First-principles data

PET-MAD-S 1.6 (machine-learned potential) run on La2 Sc1 Te6 Y3 in C2/m finished: bulk modulus = 60 GPa
SevenNet-0 (machine-learned potential) run on Ca1 Cu2 Ge2 Sc1 in P-3m1 finished: bulk modulus = 75 GPa
GGA-PBEsol run on reidite (zirconium silicate) finished: bulk modulus = 244 GPa; vs experimental value: ZrSiO4 (zircon, I41/amd): bulk modulus = 223.9 GPa (298 K, adiabatic)
r²SCAN run on Ag3 As2 Cs1 Rb2 in R-3m finished: bulk modulus = 23 GPa
PET-MAD-S 1.6 (machine-learned potential) run on N3 Sc2 Y1 in Cmcm finished: bulk modulus = 141 GPa
HSE run on spinel cadmium aluminate finished: bulk modulus = 197 GPa
GGA-PBEsol run on Mg2CdO3 in C2/c finished: bulk modulus = 151 GPa
GGA-PBEsol run on Al1 Au1 Te2 in I-42d finished: bulk modulus = 57 GPa
r²SCAN run on Li2 Mg1 Na2 Te4 Zn1 in Cm finished: bulk modulus = 26 GPa
GGA-PBEsol run on Pt5Ni4Cu in P4/mmm finished: bulk modulus = 245 GPa
PET-MAD-S 1.6 (machine-learned potential) run on I6 In2 Rb1 Y1 in R3 finished: bulk modulus = 10 GPa
MACE-MPA-0 (machine-learned potential) run on C2 Ga1 Sb1 Sc4 in P-6m2 finished: bulk modulus = 84 GPa
HSE03 run on As1 La2 Te1 in Pmmn finished: bulk modulus = 63 GPa
PET-OMat-S (machine-learned potential) run on MnCoFe6Ni16 in Cmmm finished: bulk modulus = 172 GPa
MACE-MPA-0 (machine-learned potential) run on ZnSiP2 in C2 finished: bulk modulus = 88 GPa; vs experimental value: ZnSiP2 (I-42d): bulk modulus = 97.5 GPa (powder)
EAM (force field) run on Cu4 Ni5 in I4/mmm finished: bulk modulus = 148 GPa
PET-MAD-S 1.6 (machine-learned potential) run on Ga1 Pt4 Sc5 in P4/mmm finished: bulk modulus = 111 GPa
GGA-PBEsol run on As1 Au1 Ca1 in P6_3mc finished: bulk modulus = 65 GPa
r2SCAN+D3(BJ) run on S4 Sn2 Te2 Ti1 in C2/m finished: bulk modulus = 26 GPa
SevenNet-0 (machine-learned potential) run on Al2 Ca3 Ga4 in C2/m finished: bulk modulus = 46 GPa
PET-OMAD-S (machine-learned potential) run on Au1 Ba3 Cu2 Mg3 in P-6 finished: bulk modulus = 29 GPa
SevenNet-0+D3(BJ) (machine-learned potential) run on MgZn3Hf4N8 in C2 finished: bulk modulus = 158 GPa
MACE-MPA-0 (machine-learned potential) run on Co8 Ni3 Pt1 W4 in I4/mmm finished: bulk modulus = 263 GPa
GGA-PBEsol run on Rh1 V7 in I4/mmm finished: bulk modulus = 218 GPa